We ran DFT (PBEsol) on SmCo3B2 (P6/mmm, #191) and found that its volume is 10.6 Å³/atom. Experimentally, SmCo3B2 (P6/mmm) has a volume of 11.29 Å³/atom (diffraction).